Computed values

At the SevenNet-l3i5 (machine-learned potential) level, YAl$_{2}$InO$_{6}$ (R$\bar{3}$) shows an elastic stiffness constant C$_{44}$ of 41.45 GPa, a VRH Poisson's ratio of 0.288, a polycrystalline longitudinal elastic wave velocity v$_{l}$ of 6.760 km/s, a S-wave velocity of the polycrystalline material of 3.689 km/s and a θ$_{D}$ from the mean sound velocity of 527.1 K.
According to SevenNet-l3i5+D3(BJ) (machine-learned potential), SO$_{3}$ (P2$_{1}$/c) has an atomic volume of 13.6 Å3/atom. Measurements on it find a volume of 13.78 Å³/atom (diffraction).
At the optB86b-vdW level, CdZn5S5Se (P3m1) shows a harmonic average of the effective mass of holes over crystal directions of 0.408 m_e.
According to HSEsol, Mg$_{3}$Hg$_{2}$Te$_{5}$ (R3m) (at 4 GPa) has a lowest optical-branch frequency at the BZ center (negative for an imaginary mode) of 14.04 cm-1.
According to GGA-PBEsol, GeSi$_{2}$ (P$\bar{3}$m1) (-0.5% biaxial strain in the (0001) plane) has a computed lowest direct band-gap energy E$_{dir}$ of 1.207 eV.
According to EV93, RbC$_{2}$N$_{2}$Br (C2/m) (-1.5% biaxial strain in the (001) plane) has a relative permittivity ε$_{r}$ (electronic contribution, averaged over directions) of 2.239 and an isotropically averaged refractive index n(λ → ∞) of 1.496.
According to PET-OMAD-S (machine-learned potential), Hg5Se4Te (R3m) has a lowest optical-branch frequency at the BZ center (negative for an imaginary mode) of 14.19 cm-1.
At the LDA level, Sm$_{6}$Zn$_{2}$CuAl$_{3}$ (Cmmm) shows a computed VBM–CBM gap of 0.00 eV.